DFT results

orthorhombic AgInS2(100) surface, d_slab = 7.0 Å | DFT-PBEsol | ionization energy 5.9 eV
Ti5C3P2 (R-3m, no. 166), B_C (site 1 of 2), substitution level 1/12 | DFT (r2SCAN) | density of states within about 0.4 eV of the Fermi level 0.397 states/eV per atom
Cd6SSeTe4 (Cm), neutral Cd vacancy (site 5 of 6), 24-atom cell, from the pure elements | DFT (r2SCAN) | formation energy 3.4 eV
sapphire (Al2O3), Mn_Al, substitution level 1/16 | DFT-PBEsol | substitution energy 4.3 eV
InAl2As3 (P3m1), neutral Al vacancy (site 4 of 4), 36-atom cell | DFT (LDA) | calculated gap between filled and empty levels 0.000 eV
Ta2CuS4 (P3m1), C substituting for S (site 4 of 4), 1 in 16 | rev-vdW-DF2 | substitution energy 4.0 eV
In2Ga3P4As(010) surface (Cm, no. 8), d_slab = 6.0 Å | DFT (r2SCAN) | surface energy 0.8 J/m²
RbGaSbH(11-20) surface (P3m1, no. 156), d_slab = 6.5 Å | r²SCAN+D4 (remark: doubtful: it includes the strain energy of another functional's geometry) | surface energy 0.4 J/m²
Al4N2PAs(11-20) surface (P3m1, no. 156), d_slab = 5.3 Å | hybrid DFT (HSE06) | ionization energy 5.7 eV
Fe3Si4 (C2/m) | hybrid DFT (HSE06) | density of states within about 0.2 eV of the Fermi level 0.273 states/eV per atom | spin polarisation near the Fermi level -16.50 % | largest spin moment on one atom 2.471 μB
BaWO4 (C2/c) | mBJ | calculated widest gap near the Fermi level 5.597 eV | calculated gap between filled and empty levels 5.597 eV
Mg3SSe2 (Cc, no. 9), Te_S, substitution level 1/6 | MS0 (remark: doubtful: it includes the strain energy of another functional's geometry) | substitution energy 1.5 eV
InAl4AsSb4 (R3m, no. 160), neutral Al_As, 70-atom supercell, referenced to the pure elements | SevenNet-l3i5 (machine-learned potential) | formation energy 2.0 eV
MgPSe3, sheet | HSE03 | electron affinity 3.6 eV
LuPb2 (I4/mmm, no. 139) | SevenNet-0 (machine-learned potential) (remark: doubtful: it relaxed to a cell whose proportions differ from the given one's by over 8%) | volume 29 Å³ per atom; vs measured: volume = 30.03 Å³/atom (diffraction)
LiMgLa2Rh2Si4 (C222) | HSE03 | volume 18 Å³ per atom
stannite Cu2CdSnTe4 | hybrid DFT (HSE06) | calculated gap between filled and empty levels 0.691 eV
ZrSn3S5BrTe2 (P1, no. 1), middle one of the dopant pairs | DFT (r2SCAN) | density of states within about 0.4 eV of the Fermi level 0.242 states/eV per atom
CaScNi2Al4 (Amm2), Y substituting for Ca, 1 in 4 | hybrid DFT (HSE06) | substitution energy -1.1 eV
Y3CuO6(110) surface (P-1, no. 2), d_slab = 5.8 Å | DFT-PBEsol | ionization energy 5.7 eV
AcBr2I (Cmcm), (110) surface, 8.9 Å film | DFT (LDA) | ionization energy 6.2 eV
CoWP2(11-20) surface (P63/mmc, no. 194), d_slab = 4.9 Å | optB86b-vdW | work function 5.0 eV
PdAu2In (I-4m2, no. 119), Mg_In, substitution level 1/8 | DFT-PBEsol | density of states within about 0.4 eV of the Fermi level 0.338 states/eV per atom
ScPt3Ga3(0001) surface (R-3, no. 148), d_slab = 11.7 Å | DFT (LDA) (remark: doubtful: it includes the strain energy of another functional's geometry) | surface energy 1.6 J/m²
AgBi2S3F (P21/m, no. 11) | DFT (r2SCAN) | shortest distance between two atoms 2.466 Å
TaWMo2Se8 (Imm2), Al substituting for Mo, 1 in 4 | rev-vdW-DF2 (remark: doubtful: the cells may differ in a second way, such as a distortion that only some of them made, so their differences needn't come from the stated change) | density of states within about 0.4 eV of the Fermi level 0.523 states/eV per atom
Zr6RuTe2 (P31m, no. 157), Br_Te, substitution level 1/6 | DFT (r2SCAN) | substitution energy 1.5 eV
NaPoSe2(101) surface (I41/amd, no. 141), d_slab = 10.7 Å | hybrid DFT (HSE06) (remark: doubtful: it includes the strain energy of another functional's geometry) | surface energy 0.2 J/m²
Ni5S5O3 (Cm) | HSE12s | density of states within about 0.4 eV of the Fermi level 0.374 states/eV per atom
PtNi3Si5 (P3m1), neutral Ni vacancy (next to 1 Pt and 7 Si), 36-atom cell, from the pure elements | hybrid DFT (HSE06) (remark: doubtful: it includes the strain energy of another functional's geometry) | formation energy 2.1 eV
Sc2HfN3 (P-3m1, no. 164), P_N (next to 3 Hf and 3 Sc), substitution level 1/12 | SevenNet-l3i5 (machine-learned potential) | substitution energy 2.8 eV
Ti2SnPtS8 (P3m1, no. 156), neutral Sn_S (site 5 of 8), calculated in a cell of 36 atoms | r²SCAN+rVV10 | mean outward shift of the defect site's first shell of neighbours 0.098 Å | largest shift of a host atom 0.625 Å